{"formula": "tetragonal HgCo(SCN)4 (mercury tetrathiocyanatocobaltate)", "sg": "I-4, #82", "xc": "DFT (r2SCAN)", "remark": "without LO-TO splitting", "highest phonon wavenumber at q = 0 (without LO–TO splitting) [cm^-1]": 2189}
{"formula": "BaSrPdF6", "sg": "Aea2", "xc": "DFT (r2SCAN)", "remark": "without LO-TO splitting", "highest phonon wavenumber at q = 0 (without LO–TO splitting) [cm^-1]": 528}
{"formula": "tetragonal CaScMo2O8", "sg": "I-4, #82", "xc": "r2SCAN+U", "remark": "without LO-TO splitting", "highest phonon wavenumber at q = 0 (without LO–TO splitting) [cm^-1]": 876}
{"formula": "Co2N", "sg": "Pnnm", "xc": "DFT (r2SCAN)", "remark": "without LO-TO splitting", "highest phonon wavenumber at q = 0 (without LO–TO splitting) [cm^-1]": 580}
{"formula": "trigonal ordered Ge0.125Si0.875O2", "sg": "P3_121, #152", "xc": "DFT (r2SCAN)", "remark": "without LO-TO splitting", "highest phonon wavenumber at q = 0 (without LO–TO splitting) [cm^-1]": 1201}
{"formula": "trigonal KLiTiF6", "sg": "P312, #149", "xc": "DFT (r2SCAN)", "remark": "without LO-TO splitting", "highest phonon wavenumber at q = 0 (without LO–TO splitting) [cm^-1]": 608}
{"formula": "hexagonal FeTa3S6", "sg": "P6_322, #182", "xc": "DFT (r2SCAN)", "remark": "without LO-TO splitting", "highest phonon wavenumber at q = 0 (without LO–TO splitting) [cm^-1]": 394}
{"formula": "erniggliite (Tl2SnAs2S6)", "xc": "r2SCAN+rVV10", "remark": "without LO-TO splitting", "highest phonon wavenumber at q = 0 (without LO–TO splitting) [cm^-1]": 402}
{"formula": "trigonal Ba3NiSn2O9", "sg": "P-3m1, #164", "xc": "r2SCAN+U", "remark": "without LO-TO splitting", "highest phonon wavenumber at q = 0 (without LO–TO splitting) [cm^-1]": 730}
{"formula": "tetragonal Ba2LaNbO6", "sg": "I4/m, #87", "xc": "DFT (r2SCAN)", "remark": "has imaginary modes; without LO-TO splitting", "highest phonon wavenumber at q = 0 (without LO–TO splitting) [cm^-1]": 768}
{"formula": "monoclinic Zn2P2S6 (zinc phosphorus trisulfide)", "sg": "C2/m, #12", "xc": "r2SCAN+rVV10", "remark": "without LO-TO splitting", "highest phonon wavenumber at q = 0 (without LO–TO splitting) [cm^-1]": 565, "experiment": "highest zone-centre phonon 578 cm⁻¹ (at room temperature, by Raman spectroscopy, on a single crystal)"}
{"formula": "Na4Ni(P2O7)F2", "sg": "Imma", "xc": "r2SCAN+U", "remark": "has imaginary modes; without LO-TO splitting", "highest phonon wavenumber at q = 0 (without LO–TO splitting) [cm^-1]": 1188}
{"formula": "rhombohedral lithium indium phosphate", "xc": "DFT (r2SCAN)", "remark": "without LO-TO splitting", "highest phonon wavenumber at q = 0 (without LO–TO splitting) [cm^-1]": 1238}
{"formula": "orthorhombic La3AlSe6", "sg": "Cmc2_1, #36", "xc": "r2SCAN+rVV10", "remark": "without LO-TO splitting", "highest phonon wavenumber at q = 0 (without LO–TO splitting) [cm^-1]": 372}
{"formula": "BiAl(BO3)2", "sg": "C2", "xc": "DFT (r2SCAN)", "remark": "without LO-TO splitting", "highest phonon wavenumber at q = 0 (without LO–TO splitting) [cm^-1]": 1449}
{"formula": "InGa3N4", "sg": "P-43m", "xc": "DFT (r2SCAN)", "remark": "without LO-TO splitting", "highest phonon wavenumber at q = 0 (without LO–TO splitting) [cm^-1]": 671}
{"formula": "ilmenite nickel titanate", "xc": "PBEsol+U", "remark": "without LO-TO splitting", "highest phonon wavenumber at q = 0 (without LO–TO splitting) [cm^-1]": 701, "experiment": "highest zone-centre phonon 705 cm⁻¹ (powder, Raman spectroscopy)"}
{"formula": "trigonal Sr2Zn2O2TeSe", "sg": "P3m1, #156", "xc": "DFT (r2SCAN)", "remark": "without LO-TO splitting", "highest phonon wavenumber at q = 0 (without LO–TO splitting) [cm^-1]": 593}
{"formula": "monoclinic Fr2Ti2O5", "sg": "C2/m, #12", "xc": "r2SCAN+U", "remark": "without LO-TO splitting", "highest phonon wavenumber at q = 0 (without LO–TO splitting) [cm^-1]": 877}
{"formula": "monoclinic Ge2Ta2O8(SO4)", "sg": "Cc, #9", "xc": "DFT (r2SCAN)", "remark": "without LO-TO splitting", "highest phonon wavenumber at q = 0 (without LO–TO splitting) [cm^-1]": 1232}
{"formula": "rhombohedral CaIn4SnS8", "sg": "R3m, #160", "xc": "r2SCAN+rVV10", "remark": "without LO-TO splitting", "highest phonon wavenumber at q = 0 (without LO–TO splitting) [cm^-1]": 352}
{"formula": "orthorhombic Y2HfO5", "sg": "Cmcm, #63", "xc": "DFT (r2SCAN)", "remark": "without LO-TO splitting", "highest phonon wavenumber at q = 0 (without LO–TO splitting) [cm^-1]": 715}
{"formula": "hexagonal CaZnOS (calcium zinc oxysulfide)", "sg": "P6_3mc, #186", "xc": "DFT (r2SCAN)", "remark": "without LO-TO splitting", "highest phonon wavenumber at q = 0 (without LO–TO splitting) [cm^-1]": 620}
{"formula": "tetragonal Cu2ZnSiSe4 (copper zinc silicon selenide)", "sg": "I-42m, #121", "xc": "DFT (r2SCAN)", "remark": "without LO-TO splitting", "highest phonon wavenumber at q = 0 (without LO–TO splitting) [cm^-1]": 403}
{"formula": "monoclinic Pt2CrSe6", "sg": "C2/m, #12", "xc": "r2SCAN+rVV10", "remark": "without LO-TO splitting", "highest phonon wavenumber at q = 0 (without LO–TO splitting) [cm^-1]": 253}
{"formula": "rhombohedral Cm6HfO12", "sg": "R-3, #148", "xc": "DFT (r2SCAN)", "remark": "without LO-TO splitting", "highest phonon wavenumber at q = 0 (without LO–TO splitting) [cm^-1]": 675}
{"formula": "orthorhombic ScAu3", "sg": "Pmmn, #59", "xc": "DFT (r2SCAN)", "remark": "without LO-TO splitting", "highest phonon wavenumber at q = 0 (without LO–TO splitting) [cm^-1]": 208}
{"formula": "cubic ZnMnCr4Te8", "sg": "F-43m, #216", "xc": "r2SCAN+rVV10", "remark": "without LO-TO splitting", "highest phonon wavenumber at q = 0 (without LO–TO splitting) [cm^-1]": 257}
{"formula": "La3YZr4O14", "sg": "R-3m", "xc": "DFT (r2SCAN)", "remark": "has imaginary modes; without LO-TO splitting", "highest phonon wavenumber at q = 0 (without LO–TO splitting) [cm^-1]": 748}
{"formula": "rhombohedral Ba7Ca2Mn5O20", "sg": "R-3m, #166", "xc": "r2SCAN+U", "remark": "has imaginary modes; without LO-TO splitting", "highest phonon wavenumber at q = 0 (without LO–TO splitting) [cm^-1]": 882}
{"formula": "orthorhombic EuZrS3", "sg": "Pnma, #62", "xc": "DFT (r2SCAN)", "remark": "without LO-TO splitting", "highest phonon wavenumber at q = 0 (without LO–TO splitting) [cm^-1]": 398}
{"formula": "Ruddlesden–Popper Cs2SnI2Cl2", "xc": "r2SCAN+rVV10", "remark": "has imaginary modes; without LO-TO splitting", "highest phonon wavenumber at q = 0 (without LO–TO splitting) [cm^-1]": 114}